{"formula": "BeZnSb2", "sg": "#131", "xc": "r2SCAN+rVV10", "calculated density [g/cm³]": 4.93, "E_compound − E_competing phases [meV per atom]": 314, "cohesive energy (E_coh) [eV atom⁻¹]": 2.52, "N(E_F) [per eV per atom]": 0.20}
{"formula": "NaBaHgSb(101)", "sg": "#129", "xc": "r2SCAN meta-GGA", "ionisation energy [eV]": 3.15}
{"formula": "Y2Pt3Si", "sg": "#2", "xc": "r2SCAN meta-GGA", "average volume per atom [Å³ per atom]": 19.3}
{"formula": "E-phase TiNiSi", "xc": "r2SCAN meta-GGA", "calculated density [g/cm³]": 5.75, "E_compound − E_competing phases [meV per atom]": -81, "cohesive energy (E_coh) [eV atom⁻¹]": 5.54, "N(E_F) [per eV per atom]": 0.12}
{"formula": "Re2FeB", "sg": "#194", "xc": "r2SCAN meta-GGA", "average volume per atom [Å³ per atom]": 12.1}
{"formula": "LiGeSe", "sg": "P-3m1", "xc": "HSE06 with spin-orbit coupling", "smallest energy separation ΔE between E_F and a Weyl or Dirac crossing with the HSE06 hybrid functional [eV]": 0.09, "k-space distance between the Weyl points nearest E_F (HSE06) [Å⁻¹]": 0.00, "minimum HSE06 gap on a sphere enclosing the nearest Weyl or Dirac point [eV]": 0.074, "log10 conduction-band electron density (cm⁻³, HSE06, T = 300 K)": 18.6}
{"formula": "LiInSnGe", "sg": "#74", "xc": "a learned potential, on a structure that the potential relaxed and DFT didn't", "volume after relaxation with a machine-learning interatomic potential instead of DFT [Å³ per atom]": 24.22, "MLIP formation energy (MLIP-relaxed structure, no DFT relaxation) [eV atom⁻¹]": -0.106, "MLIP energy above competing phases (MLIP-relaxed structure, no DFT relaxation) [meV per atom]": 108}
{"formula": "TiTa2O7", "sg": "P63/mmc", "xc": "r2SCAN+rVV10", "ΔE_f [eV atom⁻¹]": -2.90}
{"formula": "cubic BaOsO3", "case": "spin-paired calculation", "xc": "r2SCAN meta-GGA", "calculated density [g/cm³]": 9.64, "cohesive energy (E_coh) [eV atom⁻¹]": 5.61, "N(E_F) [per eV per atom]": 0.954}
{"formula": "YZrO2N", "sg": "#73", "xc": "HSE06 hybrid DFT", "theoretical E_g (direct) [eV]": 3.71, "theoretical band gap with SOC [eV]": 3.38}
{"formula": "GaMoO4", "sg": "#14", "xc": "r2SCAN+U", "average volume per atom [Å³ per atom]": 10.6}
{"formula": "MgZn2O3", "sg": "#139", "xc": "r2SCAN meta-GGA", "average volume per atom [Å³ per atom]": 9.6}
{"formula": "Na3LiFe4O12", "sg": "#146", "xc": "r2SCAN meta-GGA", "calculated density [g/cm³]": 3.87, "E_compound − E_competing phases [meV per atom]": 6, "cohesive energy (E_coh) [eV atom⁻¹]": 4.39}
{"formula": "NbSn2Bi", "sg": "#2", "xc": "r2SCAN+rVV10", "magnetic moment per atom [Bohr magnetons per atom]": 0.00}
{"formula": "LiPN2", "sg": "#33", "case": "temperature: 300", "xc": "HSE06 hybrid DFT", "HSE06 BTE lattice thermal conductivity κ_L in the best-conducting direction at 300 K [W/(m·K)]": 49.58, "directionally averaged lattice thermal conductivity κ_L of the isotopically pure crystal at 300 K from the HSE06 phonon BTE [W/(m·K)]": 47.36, "relative weight of the four-phonon channel in the scattering of phonons that carry heat, from HSE06-based Boltzmann transport at 300 K [%]": 3.4, "phonon mean free path at which the normalized cumulative κ_L reaches 0.5 (BTE with HSE06, T = 300 K) [nm]": 109.2, "κ_L along a at 300 K (HSE06, BTE) [W/(m·K)]": 41.48, "phononic thermal conductivity κ_ph parallel to the crystallographic b axis at 300 K from the BTE at the HSE06 level [W/(m·K)]": 47.10}
{"formula": "Zn4B6O13", "sg": "#217", "observed": "volume = 9.08 Å³/atom (280 K, diffraction)", "xc": "r2SCAN meta-GGA", "average volume per atom [Å³ per atom]": 9.1}
{"formula": "RuSi2O6", "sg": "#162", "xc": "r2SCAN meta-GGA", "calculated density [g/cm³]": 5.37, "E_compound − E_competing phases [meV per atom]": 175, "cohesive energy (E_coh) [eV atom⁻¹]": 5.87}
{"formula": "ZrRuO4", "sg": "#18", "xc": "r2SCAN meta-GGA", "remark": "not an altermagnet", "spin polarisation of the current along its most favourable direction [%]": 0.00, "largest altermagnetic splitting between spin-up and spin-down bands [eV]": 0.00, "avg. altermagnetic splitting ΔE_avg [eV]": 0.000}
{"formula": "Pd5Te3", "sg": "#4", "xc": "r2SCAN+rVV10", "average volume per atom [Å³ per atom]": 20.4}
{"formula": "filled β-Mn-type Mo3Re2C", "xc": "r2SCAN meta-GGA", "compression modulus [GPa]": 327}
{"formula": "Cu2HfRuS5", "sg": "#160", "xc": "r2SCAN+rVV10", "remark": "the magnetic order is undecided", "magnetic moment per atom [Bohr magnetons per atom]": 0.02}
{"formula": "Rb2KZrSeClF4", "sg": "#99", "xc": "HSE06 hybrid DFT", "theoretical E_g [eV]": 4.85}
{"formula": "CrO2 (chromium dioxide)", "sg": "#59", "xc": "HSE06 hybrid DFT", "theoretical E_g (direct) [eV]": 1.32}
{"formula": "cubic iron germanide", "xc": "DFT (PBEsol)", "calculated density [g/cm³]": 8.79, "E_compound − E_competing phases [meV per atom]": 13, "N(E_F) [per eV per atom]": 0.78}
{"formula": "MnGa(010)", "sg": "#4", "xc": "r2SCAN meta-GGA", "surface energy σ [J/m2]": 1.08}
{"formula": "TiMn3RuP4", "sg": "#11", "xc": "r2SCAN+rVV10", "maximum local magnetic moment [μB]": 3.24, "magnetic polarization J [T]": 0.00, "magnitude of the spin polarisation of the Fermi-level density of states [%]": 0.00, "E(lowest non-FM order) − E(FM) [meV per magnetic atom]": -72}
{"formula": "Pr5NiPb3", "sg": "#193", "xc": "r2SCAN meta-GGA", "calculated density [g/cm³]": 8.33, "E_compound − E_competing phases [meV per atom]": 39, "N(E_F) [per eV per atom]": 0.79}
{"formula": "marcasite-type cobalt diarsenide", "xc": "a Pourbaix diagram (r2SCAN, with tabulated energies of ions and oxides)", "maximum fraction of atoms other than O and H dissolved or released as gas at pH 0 between −0.2 and 0.2 V [%]": 100, "Pilling–Bedworth ratio for the O-containing solids formed at the material's least stable point from −0.2 to 0.2 V at pH 0": 0.00, "maximum Pourbaix decomposition energy at pH 0 from −0.2 to 0.2 V [eV atom⁻¹]": 0.47}
{"formula": "LaTiAg6", "sg": "R3m", "xc": "r2SCAN meta-GGA", "remark": "the magnetic order is undecided", "maximum local magnetic moment [μB]": 1.08, "magnetic polarization J [T]": 0.00, "magnitude of the spin polarisation of the Fermi-level density of states [%]": 0.00, "E(lowest non-FM order) − E(FM) [meV per magnetic atom]": -2}
{"formula": "Nb2SiO5", "sg": "#194", "xc": "r2SCAN meta-GGA", "calculated density [g/cm³]": 5.61, "E_compound − E_competing phases [meV per atom]": 351, "cohesive energy (E_coh) [eV atom⁻¹]": 6.37, "N(E_F) [per eV per atom]": 0.04}
{"formula": "Co4(CN2)N3", "sg": "#115", "xc": "r2SCAN meta-GGA", "ΔE_f [eV atom⁻¹]": 0.14}
{"formula": "half-Heusler LiMgBi", "xc": "r2SCAN+rVV10, under hydrostatic pressure", "bulk modulus under hydrostatic pressure [GPa]": 36}